First-principles data

AM05 run on cubic Cu3Al intermetallic in Pm-3n finished: volume per atom = 12.1 Å³/atom
DFT-PBEsol run on YScAlN3 in P3m1, -3% biaxial strain in the (0001) plane finished: a-axis length = 3.084 Å, cell parameter along the c axis = 7.806 Å, ρ = 5.238 g cm⁻³, mean NN distance = 2.172 Å, shortest center-to-vertex distance in the N coordination polyhedron = 2.098 Å, longest N bond length in the first coordination shell = 2.316 Å
DFT-PBEsol run on Al2BAs3 in I-4m2, -1% biaxial strain in the (110) plane finished: E_strained − E_unstrained = 1.854 meV atom⁻¹, average in-plane stress (tensile positive) = -1.470 GPa
DFT-PBEsol run on rock-salt HfN in Fm-3m, +3% biaxial strain in the (001) plane finished: lowest Γ-point phonon frequency excluding acoustic modes (imaginary reported as negative) = 417.6 1/cm, phonon contribution to the basal-plane electrical resistivity at 300 K = 17.26 μΩ·cm, phonon-induced electrical resistivity in the c direction at 300 K = 11.56 μΩ·cm, e-ph coupling constant = 0.882, conduction-electron mean free path at 300 K = 4.717 nm [measured: unstrained HfN (Fm-3m): resistivity = 33 μΩ cm (295 K, handbook value); unstrained HfN (fcc, Fm-3m): resistivity = 33 μΩ cm]